| compound | symmetry | case | measured | method | remark | volume per atom [Å³ per atom] |
|---|---|---|---|---|---|---|
| Al2 Ta1 Ti2 W3 | No. 5 | - | - | r2SCAN | - | 16 |
| Y3Lu3Zn2N2 | R-3m | - | - | HSE06 | - | 21 |
| Mn1 S2 Te1 | No. 166 | (0001) biaxial strain, ε = +1% | - | LDA | - | 19 |
| Cu3 Ni4 | No. 139 | (001) biaxial strain, ε = +0.75% | - | EAM (force field) | - | 11 |
| In2GaAlN4 | Amm2 | +0.5% uniaxial strain along [100] | - | PBEsol | - | 13 |
| Cu1 O2 Sn1 | No. 12 | (010) biaxial strain, ε = -1.5% | - | r2SCAN+D3(BJ) | - | 16 |
| ordered ScP0.5As0.5 | No. 194 | - | - | r2SCAN | - | 20 |
| Al1 Au10 In1 Mn2 | No. 139 | FM spin arrangement | - | BEEF-vdW | doubtful: it relaxed to a cell whose proportions differ from the given one's by over 8% | 20 |
| Al3 Cu3 Ru1 | No. 160 | - | - | r2SCAN | - | 13 |
| Pt1 Sn1 Te6 Zr1 | No. 8 | - | - | MACE-MPA-0 (machine-learned potential) | - | 32 |
| Y4CoTe3 | Cmmm | - | - | r2SCAN | - | 28 |
| La3Y2LuO9 | P3m1 | -0.75% biaxial strain in the (10-10) plane | - | PBEsol | - | 14 |
| C52H46S4 | P-1 | - | - | rVV10 | - | 10 |
| Ag1 Al1 Se4 Zn2 | No. 6 | - | - | PET-OMat-S (machine-learned potential) | - | 25 |
| Ba2SnP2 | Immm | - | - | r2SCAN | - | 29 |
| Lu1 Zn2 | No. 191 | - | - | PBEsol | - | 18 |
| CaIr2In2 | I4/mmm | started as I4/mmm | - | rMS-RPBEl | - | 22 |
| ordered Ge0.875Si0.125 | No. 115 | - | - | GFN1-xTB (tight binding) | - | 24 |
| Au2 Pb1 Sn3 Sr3 | No. 1 | Cm-type order, 67% pairs of dissimilar atoms | - | r2SCAN | doubtful: this method may have relaxed the cell to another structure than the given one | 30 |
| Mo3 Ti4 | No. 8 | (010) biaxial strain, ε = +1% | - | HSE06 | - | 16 |
| zinc-blende CoN | - | (110) biaxial strain, ε = -2% | - | BLYP | - | 10 |
| Al3 Cu5 Ir4 | No. 156 | - | - | HSE06 | - | 13 |
| Ge2As2Te5 | P-3m1 | +1% uniaxial strain along [0001] | - | rev-vdW-DF2 | - | 28 |
| Al2 As1 Ga1 In1 Sb3 | No. 6 | (001) biaxial strain, ε = -1% | - | HSE06 | - | 28 |
| Ge1 Nb2 Ti1 | No. 63 | - | - | r2SCAN | - | 17 |
| Al1 Mo4 W1 | No. 12 | (001) biaxial strain, ε = -1% | - | PBEsol | - | 15 |
| C1 Cr1 V1 | No. 162 | - | - | SevenNet-l3i5 (machine-learned potential) | - | 10 |
| S1 Sn1 | No. 44 | under uniaxial strain of -2% in the [001] direction | unstrained S1 Sn1 (Pnma): volume 24.31 Å³/atom (diffraction) | vdW-DF3-opt1 | - | 24 |
| Gd1 Mn2 Si2 | No. 139 | - | - | SevenNet-l3i5 (machine-learned potential) | - | 16 |
| ordered Cd0.25Zn0.75O | No. 166 | (0001) biaxial strain, ε = +2% | - | SevenNet-0+D3(BJ) (machine-learned potential) | - | 11 |
| Pb1 Sn1 Te2 | No. 123 | - | - | PBEsol | - | 32 |
| I1 In1 Se1 | No. 156 | - | I1 In1 Se1 (I41/a): volume 36.45 Å³/atom (diffraction) | HSE06+D3 | - | 32 |